Mg<sub>2</sub>CdZnTe<sub>4</sub> [P3m1], P3m1 order with 10% unlike pairs by LDA (remark: doubtful: the cell isn't fully relaxed) → volume 31.7 Å³/atom
CuZnPb<sub>2</sub>O<sub>6</sub> [R3] by MACE-MPA-0 (machine-learned potential) → elastic constant C44 26.37 GPa, Poisson's ratio (Hill average) 0.380, longitudinal speed of sound in a polycrystal 4.434 km/s, transverse speed of sound in a polycrystal 1.954 km/s, elastic Debye temperature 282.7 K
SnSiGe2 [P3m1], +1.5% biaxial strain in the (0001) plane by GGA-PBEsol → strain normal to the (0001) plane -0.470 %
TiTaCoAl<sub>3</sub> [Amm2] by GGA-PBE → volume 15.1 Å³/atom
RuNi2Al6 [P-3m1] by PET-OMat-S (machine-learned potential) → lowest optical phonon at the zone centre (negative if imaginary) 78.13 cm⁻¹
WSeTe, 2D sheet by r²SCAN (remark: doubtful: it includes the strain energy of another functional's geometry) → formation energy -0.34 eV/atom
ordered AlAs<sub>0.5</sub>Sb<sub>0.5</sub> [P-4m2] by PET-OMat-S (machine-learned potential) → lowest optical phonon at the zone centre (negative if imaginary) 77.94 cm⁻¹
Sn2GeC [Pm] by PET-OMat-S (machine-learned potential) → bulk modulus 39 GPa
TaWMo<sub>2</sub>Se<sub>8</sub> [Cm], +2.25% uniaxial strain along [010] by LDA → energy relative to the unstrained cell 5.276 meV/atom, uniaxial stress, positive in tension 3.652 GPa
Bi<sub>2</sub>Sb<sub>2</sub>SeTe<sub>5</sub> [Cm] by vdW-DF-C09 (remark: doubtful: the gap is so narrow that the bands may be crossed or inverted) → theoretical smallest direct gap 0.144 eV
Cu<sub>2</sub>Ga<sub>2</sub>SSe<sub>3</sub> [P3m1] by PBE+D3(BJ) → density 5.424 g/cm³, mean distance to the nearest neighbour 2.386 Å, lattice constant a 3.936 Å, lattice constant c 12.22 Å, mean distance from the Cu site to its 4 nearest neighbours 2.335 Å
Ga<sub>2</sub>Al<sub>3</sub>BAs<sub>6</sub> [P3m1] by MACE-MPA-0 (machine-learned potential) → volume 22.1 Å³/atom
CsCl-type LaZn [Pm-3m], -2% biaxial strain in the (111) plane by LDA (remark: without LO-TO splitting) → highest zone-center phonon frequency 131 cm-1
VPtS<sub>4</sub> [P2/m] by RPBE → density of states within about 0.2 eV of the Fermi level 0.418 states/eV per atom, spin polarisation near the Fermi level 74.47 %, largest spin moment on one atom 1.135 μB
LaBa2TaO6 [C2/m], on the lattice of LaPb2TaO6 by GGA-PBEsol → mean distance to the nearest neighbour 2.161 Å, mean distance from the Ba site to its 4 nearest neighbours 2.702 Å
Ga<sub>3</sub>P<sub>2</sub>Sb [I-4m2] by GW (G0W0 from PBEsol) → theoretical band gap 1.14 eV; vs experiment: Ga3P2Sb (alloy, F-43m): band gap 1.7 eV (film, spectroscopic ellipsometry)
Nb<sub>3</sub>Te<sub>4</sub> [P6<sub>3</sub>/m], +1.5% biaxial strain in the (0001) plane by GGA-PBE → strain normal to the (0001) plane -1.061 %
B<sub>2</sub>NAs [P-4m2], -0.5% uniaxial strain along [001] by WC → volume 9.5 Å³/atom
TiTaCu<sub>2</sub> [Pmmm] by GGA-PBEsol → density 10.47 g/cm³, mean distance to the nearest neighbour 2.672 Å, lattice constant a 2.743 Å, lattice constant b 3.822 Å, lattice constant c 5.384 Å, mean distance from the Cu site to its 12 nearest neighbours 2.713 Å
ordered HgS<sub>0.8</sub>Se<sub>0.2</sub> [I-4m2] by Stillinger-Weber (force field) → volume 25.7 Å³/atom
ordered Ta<sub>0.5</sub>Nb<sub>0.5</sub>C [R-3m], at 3 GPa by GGA-PBEsol → volume 10.9 Å³/atom
GaBAs<sub>2</sub> [R3m] by PET-MAD-S 1.6 (machine-learned potential) → formation energy -0.07 eV/atom
CsCl-type CoFe, -1% uniaxial strain along [110] by GGA-PBE → density 8.341 g/cm³, mean distance to the nearest neighbour 2.450 Å, shortest distance from Fe to its first shell of neighbours 2.450 Å, longest distance from Fe to its first shell of neighbours 2.465 Å, mean transverse strain 0.298 %; vs experiment: unstrained CoFe (wairauite, Pm-3m): density 8.2 g/cm³
WS<sub>3</sub> [Pm-3m], +2.4% biaxial strain in the (111) plane by GGA-PBEsol (remark: doubtful) → lowest optical phonon at the zone centre (negative if imaginary) 36.00 cm⁻¹
HfTiO4 [P2/c], +1.6% biaxial strain in the (001) plane by GGA-PBEsol → theoretical band gap 3.04 eV; vs experiment: HfTiO4 (orthorhombic, Pbcn): optical gap 3.42 eV (film, annealed, indirect allowed transition, XPS Hf:Ti 0.38:0.62, optical absorption)
GdPd<sub>2</sub>P<sub>2</sub> [I4/mmm] by GGA-PBE (remark: doubtful) → density of states within about 0.2 eV of the Fermi level 0.356 states/eV per atom, spin polarisation near the Fermi level -17.47 %
FeReO<sub>5</sub> [P4/n] by PBE+U → largest spin moment on one atom 4.200 μB
In<sub>2</sub>S [Pn-3m] by r²SCAN (remark: doubtful) → density of states within about 0.2 eV of the Fermi level 0.713 states/eV per atom
NbCo<sub>2</sub>Ru [P4/mmm] by r2SCAN+rVV10 → formation energy -0.01 eV/atom
MgZnO2 [P3m1] by GW (G0W0 from PBE) → theoretical band gap 3.41 eV; vs experiment: MgZnO2 (alloy, P63mc): band gap 4.5 eV (film)
Hg2STe [P-4m2], +1.5% uniaxial strain along [001], other dimensions held by LDA → theoretical band gap 0.00 eV
HfSiO<sub>4</sub> [Pmmm], at 5 GPa by r²SCAN → lattice constant a 2.943 Å, lattice constant b 6.356 Å, lattice constant c 6.491 Å, density 7.400 g/cm³, mean distance to the nearest neighbour 1.874 Å, mean distance from the Hf site to its 6 nearest neighbours 2.003 Å; vs experiment: HfSiO4 (hafnon, zircon type, I41/amd) at ambient pressure: density 7 g/cm³